Simulation summary

compound & space group & system & theory & remark & result & experiment \\
\hline
Cs2Ni3S4 & P63/mmc & - & HSE06 hybrid DFT & - & calculated maximum gap around the Fermi energy 2.411 eV; calculated energy separation between the highest filled and lowest empty states 2.411 eV & - \\
monoclinic CrMnF5 & C2/c & point defect Cd_Cr, 16.7% Cd-doped & LC-ωPBE & doubtful: the cell isn't fully relaxed & calculated maximum gap around the Fermi energy 3.696 eV; calculated energy separation between the highest filled and lowest empty states 3.696 eV; total magnetization of the cell 44 Bohr magnetons; highest spin magnetic moment among all atomic sites 4.422 Bohr magnetons & - \\
orthorhombic Al3GaP2As2 & Amm2 & - & HSE06 hybrid DFT & - & calculated maximum gap around the Fermi energy 1.909 eV; calculated energy separation between the highest filled and lowest empty states 1.909 eV & - \\
MgVO3 & Cmcm & Na substituting for Mg, 1 in 6 & HSE06 hybrid DFT & doubtful: the result may owe much to the strain of another method's geometry & calculated maximum gap around the Fermi energy 1.193 eV; calculated energy separation between the highest filled and lowest empty states 1.135 eV & - \\
trigonal InAl20Ga3Sb24 & P31m & - & HISS & - & calculated maximum gap around the Fermi energy 1.423 eV; calculated energy separation between the highest filled and lowest empty states 1.423 eV & - \\
hexagonal Bi2Ge3O9 & P63/m & point defect Ga_Ge, sublattice concentration 1/6 & DFT-LDA & - & calculated maximum gap around the Fermi energy 3.044 eV; calculated energy separation between the highest filled and lowest empty states 0.000 eV & - \\
MnCO3 & P2/c & neutral Mn vacancy, 40-atom cell & HSE06 hybrid DFT & not the ground state & calculated maximum gap around the Fermi energy 3.269 eV; calculated energy separation between the highest filled and lowest empty states 0.673 eV; total magnetization of the cell 33 Bohr magnetons; highest spin magnetic moment among all atomic sites 4.484 Bohr magnetons & - \\
Ge2SSe3 & Cm & I substituting for Se (site 1 of 3), 1 in 18 & HSE06+D3(BJ) & - & calculated maximum gap around the Fermi energy 1.534 eV; calculated energy separation between the highest filled and lowest empty states 0.000 eV & - \\
monoclinic CaPS3 & P21/c & point defect Ge_P, sublattice concentration 1/8 & SOGGA & - & calculated maximum gap around the Fermi energy 2.502 eV; calculated energy separation between the highest filled and lowest empty states 0.193 eV & - \\
orthorhombic yttrium orthoaluminate & Pnma & point defect Co_Al, sublattice concentration 1/8 & HSE06 hybrid DFT & doubtful: two programs disagree under PBEsol & calculated maximum gap around the Fermi energy 3.212 eV; calculated energy separation between the highest filled and lowest empty states 3.212 eV; total magnetization of the cell 4 Bohr magnetons; highest spin magnetic moment among all atomic sites 3.167 Bohr magnetons & - \\
Li2SrTa2O7 & I4/mmm & F substituting for O (5-fold site), 1 in 14 & LAK & - & calculated maximum gap around the Fermi energy 3.075 eV; calculated energy separation between the highest filled and lowest empty states 0.000 eV & undoped Li2SrTa2O7 (I4/mmm): band gap = 3.9 eV (powder, diffuse reflectance) \\
Ba2CdTe3 & Pnma & neutral Te vacancy (site 3 of 3), 48-atom cell & DSH & - & calculated maximum gap around the Fermi energy 2.144 eV; calculated energy separation between the highest filled and lowest empty states 2.144 eV & - \\
orthorhombic Mg7PTe8 & Fmm2 & dopants close together & PBEsol+SOC & - & calculated maximum gap around the Fermi energy 0.717 eV; calculated energy separation between the highest filled and lowest empty states 0.717 eV & - \\
monoclinic lead metastannate & C2/c & point defect V_O^{0} (site 2 of 3), 40-atom simulation cell & PBEsol0 & - & calculated maximum gap around the Fermi energy 2.803 eV; calculated energy separation between the highest filled and lowest empty states 2.803 eV & undoped PbSnO3 (Fd-3m): band gap = 2.8 eV (powder, UV-vis diffuse reflectance) \\
L-Mg2NF & - & point defect As_N, sublattice concentration 1/10 & r²SCANh & - & calculated maximum gap around the Fermi energy 3.139 eV; calculated energy separation between the highest filled and lowest empty states 3.139 eV & - \\
trigonal Ga8P5As3 & P3m1 & point defect Al_Ga (site 2 of 8), sublattice concentration 1/24 & r²SCAN+D3(BJ) & - & calculated maximum gap around the Fermi energy 1.364 eV; calculated energy separation between the highest filled and lowest empty states 1.364 eV & - \\